Computed values

PBE+D3(BJ) gives a two-dimensional crystal of VSnSe$_{4}$ in C2/m, no. 12 (1 layer) a magnetic moment of 0.2 μ_B/atom.

DFT-PBEsol predicts that a neutral Va$_{Ni}$ center (next to 6 Fe and 6 Ni) in NiFe in Fmmm, no. 69 (32-atom cell) has a D(E) averaged from about 0.4 eV below to about 0.4 eV above E$_{F}$ of 1.014 states/eV per atom, a near-E$_{F}$ spin polarization of -33.12 %, a total magnetic moment per cell of 49.86 μ_B and a largest atomic spin magnetic moment of 2.661 μ_B.

r²SCAN+rVV10 gives half-Heusler ScNiSb in F-43m a calculated width of the largest electronic gap close to E$_{F}$ of 0.326 eV and a calculated gap between the highest occupied and lowest unoccupied levels of 0.326 eV. Measurements on it find a band gap of 0.38 eV (Arrhenius fit of resistivity).

DFT (LDA) gives ordered ZnTe$_{0.5}$S$_{0.5}$ in P$\bar{4}$m2, no. 115 an average volume per atom of 22 Å³/atom.

DFT-PBE predicts that ordered W$_{0.5}$Mo$_{0.5}$Si$_{2}$ in P2$_{1}$/m, no. 11 (remark: without LO-TO splitting) has an ω$_{max}$(Γ) of 427 cm⁻¹.

DFT-PBEsol gives a Sn$_{P}$ center in niobium phosphide (NbP) in I4$_{1}$md, no. 109 (1 in 18) a substitution energy of 3.3 eV.

DFT-PBEsol predicts that a neutral Va$_{N}$ center in willemite-II silicon nitride (28-atom cell) has a mean outward relaxation of the nearest neighbours around the defect of -0.062 Å and a maximum host-atom displacement of 0.079 Å.

DFT (LDA) gives a Ge$_{P}$ center in Na$_{4}$HgP$_{2}$ in R$\bar{3}$m, no. 166 (1 in 8) (remark: doubtful: it includes the strain energy of another functional's geometry) a substitution energy of 1.5 eV.

PET-OMat-S (machine-learned potential) gives a Li$_{Ni}$ center in Fe$_{3}$Co$_{2}$Ni in P$\bar{3}$m1, no. 164 (1 in 6) a substitution energy of 0.3 eV.

DFT (LDA) predicts that CoNiGeSi (001) in P2$_{1}$/m, no. 11 (17.5 Å film) (remark: doubtful: it includes the strain energy of another functional's geometry) has a surface energy γ of 2.0 J m-2.

DFT-r2SCAN gives a two-dimensional crystal of CdTiBr$_{6}$ a calculated bandgap of 1.8 eV.

DFT-PBE gives MoGeSi in I4mm, no. 107 (remark: doubtful) a D(E) averaged from about 0.2 eV below to about 0.2 eV above E$_{F}$ of 0.118 states/eV per atom.

revPBE predicts that ordered In$_{0.5}$Al$_{0.5}$P$_{0.5}$As$_{0.5}$ (11$\bar{2}$0) in R3m, no. 160 (4.1 Å film) has an electron affinity χ of 3.5 eV.

r²SCAN+rVV10 predicts that the (10-10) surface of Ge3C in P63mc (12.5 Å film) has a D(E) averaged from about 0.2 eV below to about 0.2 eV above E$_{F}$ of 0.243 states/eV per atom.

MACE-MPA-0 (machine-learned potential) gives VW2Si6 in Immm a minimum optical phonon frequency ω$_{min}$ at the Γ point (imaginary modes negative) of 116.3 cm⁻¹.

DFT-HSE06 gives a neutral O interstitial in CoZnO2 in P-4m2 (32-atom cell) a total magnetic moment per cell of 0.000 μ_B and a largest atomic spin magnetic moment of 2.426 μ_B.

DFT-PBEsol gives a neutral Sb$_{i}$ center in ordered InAs$_{0.5}$Sb$_{0.5}$ in P3m1, no. 156 (36-atom cell) (remark: doubtful) a total magnetic moment per cell of 0.232 μ_B and a largest atomic spin magnetic moment of 0.032 μ_B.

PET-OMat-S (machine-learned potential) gives ordered SrS$_{0.25}$Se$_{0.75}$ (10$\bar{1}$0) in R$\bar{3}$m, no. 166 (5.0 Å film) a surface energy γ of 0.7 J m-2.

DFT-PBEsol gives HfTaNb$_{2}$N$_{4}$ (11$\bar{2}$0) in P3m1, no. 156 (6.0 Å film) (remark: doubtful: it includes the strain energy of another functional's geometry) a surface energy γ of 2.9 J m-2.

optB88-vdW gives hcp rhodium (10$\bar{1}$1) (10.4 Å film) a D(E) averaged from about 0.2 eV below to about 0.2 eV above E$_{F}$ of 1.772 states/eV per atom.

DFT-PBEsol gives iridium oxide (IrO$_{2}$) in P4$_{2}$/mnm, no. 136 a D(E) averaged from about 0.4 eV below to about 0.4 eV above E$_{F}$ of 0.492 states/eV per atom.

PET-OMAD-S (machine-learned potential) gives a neutral Te vacancy (site 4 of 4) in SnGe4STe4 in Cm (30-atom cell, from the pure elements) a defect formation energy of 1.7 eV.

MACE-MPA-0 (machine-learned potential) predicts that Zr$_{4}$H$_{7}$O in P$\bar{4}$3m, no. 215 has a Voigt–Reuss–Hill shear modulus of 48.14 GPa, an aggregate Young's modulus Y (VRH) of 130.6 GPa, a highest Gamma-point phonon wavenumber of the calculated cell of 1267 cm⁻¹, a ΔE$_{mix}$ vs. Fm$\bar{3}$m ZrH$_{2}$ and Fm$\bar{3}$m ZrO$_{2}$ of 38.84 meV/atom, a Poisson's ratio ν$_{H}$ in the Hill approximation of 0.357 and a polycrystalline longitudinal sound velocity of 6.216 km/s.

DFT-PBEsol predicts that a neutral H$_{i}$ center in rutile tin dioxide in P4$_{2}$/mnm, no. 136 (24-atom cell) (remark: doubtful) has a calculated width of the largest electronic gap close to E$_{F}$ of 1.181 eV. As measured, SnO2 (P42/mnm) has a band gap of 3.5 eV (n-type electrode).

DFT-PBEsol predicts that a neutral P$_{As}$ center (site 2 of 3) in Al$_{5}$GaNP$_{2}$As$_{3}$ in Cm, no. 8 (36-atom cell, from the pure elements) (remark: doubtful: it includes the strain energy of another functional's geometry) has a defect formation energy of -0.3 eV.

DFT-PBEsol predicts that zinc-blende cadmium sulfide (110) in F$\bar{4}$3m, no. 216 (6.2 Å film) has an ionization energy of 5.9 eV. In experiments on CdS (phase not stated), the ionisation energy is 6.7 eV (single crystal, (110) face, 1x1 surface).

revPBE gives matlockite-type SrFBr (100) (6.3 Å film) an ionization energy of 5.4 eV.

DFT-HSE06 predicts that α-MgH2 in P42/mnm has a calculated lowest direct bandgap of 5.780 eV.

DFT-PBEsol predicts that Si$_{2}$CGe (110) in I$\bar{4}$2d, no. 122 (3.5 Å film) has an ionization energy of 5.0 eV.

DFT-PBE gives a F$_{O}$ center (site 1 of 6) in MgI$_{2}$O$_{6}$ in P2$_{1}$, no. 4 (8.33% F) a total magnetic moment per cell of 1 μ_B.

DFT-PBE predicts that AlCu (110) in P4/mmm, no. 123 (15.8 Å film) has a D(E) averaged from about 0.2 eV below to about 0.2 eV above E$_{F}$ of 0.303 states/eV per atom.

PET-OMat-S (machine-learned potential) predicts that ordered Ba$_{0.1}$Sr$_{0.1}$Ca$_{0.8}$ in P4/m, no. 83 has an average volume per atom of 45 Å³/atom.